[revTPSS] InGaAlAs3 in P3m1, No. 156 (remark: doubtful: the gap is so narrow that the bands may be crossed or inverted): calculated smallest direct gap = 0.070 eV
[GGA-PBEsol] Mg4PbSiO8 in F-43m, No. 216: lattice constant a = 8.447 Å, density = 5.075 g/cm³, mean distance to the nearest neighbour = 1.895 Å, shortest distance from Mg to its first shell of neighbours = 1.997 Å, longest distance from Mg to its first shell of neighbours = 2.191 Å
[r²SCAN] CoNiCu in P3m1, No. 156: density of states within about 0.2 eV of the Fermi level = 0.926 states/eV per atom, mean Fermi velocity = 3.453 10⁵ m/s, spin polarisation near the Fermi level = -69.35 %, largest spin moment on one atom = 1.896 μB
[GGA-PBE] TiWSe5 in I4mm, on the lattice of HfWSe5: mean distance to the nearest neighbour = 2.441 Å, mean distance from the Ti site to its 5 nearest neighbours = 2.514 Å
[PET-OMat-S (machine-learned potential)] CsYCd8 in C2/m: formation energy = -0.10 eV/atom
[GGA-PBEsol] CrTaO4 in Pmn21: bulk modulus = 82 GPa; vs lab value: CrTaO4 (alloy, P42/mnm): bulk modulus 181 GPa
[GGA-PBE] SnSiO4 in P21, No. 4, uniaxial strain ∥ [010]: +4.5%: volume = 17.2 Å³/atom
[GGA-PBEsol] ScAl5N6 in C2/m, No. 12, uniaxial strain ∥ [010]: -2%: longest distance from Sc to its first shell of neighbours = 2.162 Å, mean transverse strain = 0.355 %
[BLYP] La2ScAlO6 in I4/m, No. 87: hole mass (harmonic mean over directions) = 1.087 m_e
[B3LYP] pyrite-type RuS2 in Pa-3, No. 205, P = 9 GPa: calculated band gap = 2.17 eV; vs lab value: RuS2 (Pa-3) at ambient pressure: band gap 1.3 eV
[PBE+U] CsRbMnF6 in F-43m, No. 216: calculated band gap = 3.33 eV
[LDA] BiTaO4 in I41/amd, No. 141: calculated band gap = 2.81 eV; vs lab value: BiTaO4 (phase not stated): band gap 2.7 eV
[REBO (force field)] MoS2, 2D sheet, both in-plane lattice constants changed by +0.8%: energy relative to the unstrained cell = 2.284 meV/atom, mean in-plane stress, positive in tension = 1.555 N/m
[MACE-MPA-0 (machine-learned potential)] La3Sn2N3O4 in Immm, No. 71 (remark: without LO-TO splitting): highest zone-center phonon frequency = 763 cm-1
[MACE-MPA-0 (machine-learned potential)] rocksalt ZrN, uniaxial strain ∥ [001]: -0.75%: energy relative to the unstrained cell = 0.941 meV/atom, uniaxial stress, positive in tension = -3.307 GPa
[PBE+U] FeHf2O5 in Cmcm, No. 63: net magnetic moment = 0.50 μB/atom